Simulation summary

formula  space group  case  functional  remark  result  experiment
(111)-oriented Sr$_{2}$Rh surface  Fm$\bar{3}$m, cubic  8.3 Å thick layer  r²SCAN  -  DOS near E$_{F}$ (about ±0.2 eV) 1.060 states/eV per atom  -
(100)-oriented Ta$_{3}$Ni$_{4}$ surface  I4/mmm, tetragonal  7.8 Å thick layer  EAM (force field)  -  surface energy 2.19 J m⁻²  -
(100)-oriented InAl$_{4}$PSb$_{4}$ surface  I$\bar{4}$, tetragonal  14.4 Å thick layer  HSE12  -  electron affinity 4.30 eV  -
Fe$_{2}$MnGeN  I4/mcm, tetragonal  -  SevenNet-0 (machine-learned potential)  -  C$_{44}$ 26.35 GPa; VRH Poisson's ratio 0.368; longitudinal acoustic velocity (polycrystalline average) 4.873 km s⁻¹; shear sound speed (polycrystalline) 2.230 km s⁻¹; θ$_{D}$ from elastic constants 336.9 K  -
(110)-oriented K$_{2}$NaZnF$_{6}$ surface  Fm$\bar{3}$m, cubic  11.7 Å thick layer  BEEF-vdW  -  DOS near E$_{F}$ (about ±0.2 eV) 0.812 states/eV per atom  -
HfTi$_{3}$O$_{8}$  Immm, orthorhombic  sulfur substitutional on oxygen (S$_\text{O}$) (site 2 of 3), 1/32 substitution  HSE  -  ΔE$_{sub}$ 4.42 eV  -
VAl$_{2}$B$_{2}$O$_{7}$  R32, rhombohedral  -  GGA-PBEsol  -  maximum site-projected spin moment 2.334 μB  -
(110)-oriented D03 Ta$_{3}$W surface  -  4.6 Å thick layer  optB88-vdW  -  DOS near E$_{F}$ (about ±0.2 eV) 1.381 states/eV per atom  -
Ru4SbAs3S4  P1  -  GW (G0W0@PBE)  -  calculated band-gap energy 1.36 eV  -
(010)-oriented ZnSnAsSb surface  Cc, monoclinic  8.6 Å thick layer  HSE  -  calculated band-gap energy 0.85 eV  -
(100)-oriented HfSe surface  I4$_{1}$md, tetragonal  10.6 Å thick layer  GGA-PBEsol  doubtful  electron work function 4.13 eV  -
Ba3Sc2WO9  P-3m1  neutral Sc vacancy, 30-atom cell  DFT-LDA  -  total magnetic moment per cell 2.941 μB; maximum site-projected spin moment 0.751 μB  -
Hf$_{4}$RhCu  P4/mmm, tetragonal  neutral copper-site vacancy (V$_\text{Cu}$), 24-atom host supercell  r²SCAN  -  average nearest-neighbor outward relaxation at the defect site -0.028 angstrom; largest atomic shift in the host crystal 0.033 angstrom  -
PbMn$_{2}$I$_{6}$  C2/m, monoclinic  2D form, 2L  r²SCAN+rVV10  -  calculated band-gap energy 2.35 eV  -
MnSnNi$_{6}$  Fm$\bar{3}$m, cubic  -  r²SCAN  -  ΔH$_{f}$ -0.14 eV per atom  -
(10$\bar{1}$0)-oriented MnPdS$_{2}$ surface  R$\bar{3}$m, rhombohedral  5.4 Å thick layer  HISS  -  maximum site-projected spin moment 3.869 μB  -
(100)-oriented Ag$_{3}$Cu surface  P4/nmm, tetragonal  5.7 Å thick layer  DFT-LDA  -  DOS near E$_{F}$ (about ±0.2 eV) 0.279 states/eV per atom  -
HfZr2Ta3N6  P3m1  Ru substituting for Ta (site 1 of 3), 1 in 12  HISS  -  DOS near E$_{F}$ (about ±0.4 eV) 0.223 states/eV per atom  -
LiNbO3-type ZnSnO3  R3c  Re substituting for Zn, 1 in 8  r²SCAN+rVV10  -  total magnetic moment per cell 3 μB  -
Pd$_{6}$AuSn$_{12}$  R$\bar{3}$, rhombohedral  neutral gold-on-palladium antisite (Au$_\text{Pd}$), 38-atom supercell, referenced to the pure elements  PET-OMAD-S (machine-learned potential)  -  formation energy E$_{f}$ 0.64 eV  -
PtPd9Bi2  P4/mmm  neutral Bi interstitial, 24-atom cell  SCAN+rVV10  -  DOS near E$_{F}$ (about ±0.4 eV) 0.769 states/eV per atom  -
Sn2Ge5Si  Pmm2  neutral Ge vacancy (site 3 of 5), 32-atom cell  HSE  -  calculated electronic gap between occupied and empty levels 0.000 eV  -
Mg$_{2}$PbMnO$_{6}$  R3, rhombohedral  lithium substitutional on magnesium (Li$_\text{Mg}$) (site 1 of 2), 1/8 substitution  HSE  doubtful: it includes the strain energy of another functional's geometry  ΔE$_{sub}$ 4.45 eV  -
Ir2ZnAl  Fm-3m  (110) surface, 12.7 Å film  HSE  -  calculated band-gap energy 0.00 eV  -
Ti$_{6}$BP$_{2}$  P$\bar{6}$2m, hexagonal  -  GGA-PBEsol  -  DOS near E$_{F}$ (about ±0.4 eV) 0.476 states/eV per atom  -
SrMnSi  -  (100) film, about 10 Å thick (on the ordered crystal's own axes), with Ba for the outermost Sr  r²SCAN  -  electron work function 2.48 eV  -
(001)-oriented ZnAs$_{2}$ surface  P4$_{3}$2$_{1}$2, tetragonal  14.5 Å thick layer  SCAN+rVV10  -  calculated band-gap energy 1.37 eV  bulk ZnAs2 (monoclinic, P21/c): band gap = 1.05 eV (exciton optical spectroscopy)
(100)-oriented IrAu$_{2}$Zn$_{5}$ surface  I4/mmm, tetragonal  4.0 Å thick layer  GGA-PBEsol  doubtful: the cells may differ in a second way, such as a distortion that only some of them made, so their differences needn't come from the stated change  surface energy 1.14 J m⁻²  -
CsRbCd$_{2}$OSe$_{2}$  P$\bar{1}$, triclinic  -  SevenNet-0 (machine-learned potential)  -  shear sound speed (polycrystalline) 1.381 km s⁻¹; θ$_{D}$ from elastic constants 147.2 K  -
AlB2  P6/mmm  Cr substituting for Al, 12.5% Cr  HSE  -  DOS near E$_{F}$ (about ±0.4 eV) 0.126 states/eV per atom; spin polarisation near the Fermi level -7.44 %  -
Rh5Ge3  Pbam  (100) surface, 5.4 Å film  r²SCAN  -  surface energy 1.66 J m⁻²  -
Ga$_{2}$S$_{2}$Te  I4$_{1}$md, tetragonal  bromine substitutional on tellurium (Br$_\text{Te}$), 1/6 substitution  DFT-LDA  doubtful: it includes the strain energy of another functional's geometry  ΔE$_{sub}$ 0.26 eV  -